DFT results

* orthorhombic GaZn$_2$Rh$_6$Hf$_3$ (Immm), under 5 GPa pressure: hybrid DFT (HSE06) mean atomic volume 14.8 Å^3/atom
* rhombohedral MoZn$_3$O$_6$ (R3), +2% biaxial strain parallel to (0001): PET-MAD-S 1.6 (machine-learned potential) mean atomic volume 11.6 Å^3/atom
* tetragonal NbCrBa$_2$S$_5$O (I4mm): hybrid DFT (HSE06) (remark: not the ground state; doubtful: it relaxed to a cell whose proportions differ from the given one's by over 8%) mean atomic volume 22.1 Å^3/atom
* trigonal TiSi$_3$C$_4$ (P3m1), ε_[1$\bar{1}$00] = +0.8%, uniaxial: DFT (r2SCAN) mean atomic volume 11.1 Å^3/atom
* orthorhombic PdNiCo (Imm2): DFT (PBEsol) mean atomic volume 11.9 Å^3/atom
* orthorhombic YSF (yttrium fluorosulfide) (Pnma), -3% biaxial strain parallel to (001): DFT (PBEsol) mean atomic volume 19.1 Å^3/atom; vs measured: unstrained YSF (P63/mmc): volume 19.88 Å³/atom (diffraction)
* Ba2SrPbTe4 (P2/m): DFT (r2SCAN) mean atomic volume 40.1 Å^3/atom
* BaRaZrSnO6 (F-43m): DFT (r2SCAN) mean atomic volume 14.7 Å^3/atom
* rhombohedral GaHf$_2$C (R$\bar{3}$m), ε_[11$\bar{2}$0] = +0.75%, uniaxial: SevenNet-l3i5 (machine-learned potential) mean atomic volume 16.5 Å^3/atom
* monoclinic Ga$_2$In$_2$AsSb$_3$ (Cm), under 3 GPa pressure: PET-MAD-S 1.6 (machine-learned potential) mean atomic volume 28.6 Å^3/atom
* rhombohedral YNaSSe (R3m): hybrid DFT (HSE06) mean atomic volume 24.1 Å^3/atom
* orthorhombic Ag$_2$CuIr$_3$Sc$_6$ (Immm): hybrid DFT (HSE06) mean atomic volume 17.6 Å^3/atom
* monoclinic Al$_4$N$_2$PSb (Pm), ε_[001] = +1%, uniaxial: DFT (r2SCAN) mean atomic volume 16.3 Å^3/atom
* orthorhombic Zn$_2$CdSTe$_2$ (C222): SOGGA mean atomic volume 23.6 Å^3/atom
* cubic TiZr$_3$C (Pm$\bar{3}$m): hybrid DFT (HSE06) mean atomic volume 18.8 Å^3/atom
* epsilon-tantalum nitride (P$\bar{6}$2m), under 8 GPa pressure: PET-MAD-S 1.6 (machine-learned potential) mean atomic volume 11.1 Å^3/atom; vs measured: TaN (P-62m) at ambient pressure: volume 11.34 Å³/atom (diffraction)
* Mg3Hg2ZnS6 (P3m1): r²SCAN+SOC mean atomic volume 23.2 Å^3/atom
* tetragonal Ga$_7$As$_6$N (I$\bar{4}$m2): DFT (PBEsol) mean atomic volume 20.7 Å^3/atom
* hexagonal Zn$_3$Pt$_2$Sc (P6/mmm), +1% biaxial strain parallel to (0001): N12 mean atomic volume 16.2 Å^3/atom
* orthorhombic Zr$_2$TiN (Immm): optPBE-vdW mean atomic volume 17.1 Å^3/atom
* tetragonal HfO$_2$ (hafnium oxide) (P4$_2$/nmc): DFT (PBEsol) mean atomic volume 10.8 Å^3/atom; vs measured: HfO2 (P21/c): volume 11.53 Å³/atom (diffraction)
* Al2SeSH2 (P1): HSE06+D3(BJ) (remark: doubtful: the cell isn't fully relaxed) mean atomic volume 19.2 Å^3/atom
* β-Ga2O3 (C2/m), +2% biaxial strain in the (001) plane: DFT (PBEsol) mean atomic volume 10.9 Å^3/atom; vs measured: unstrained Ga2O3 (C2/m): volume 10.44 Å³/atom (273 K, diffraction)
* tetragonal Ti$_2$LaGe$_4$ (I4/mmm): SOGGA mean atomic volume 17.9 Å^3/atom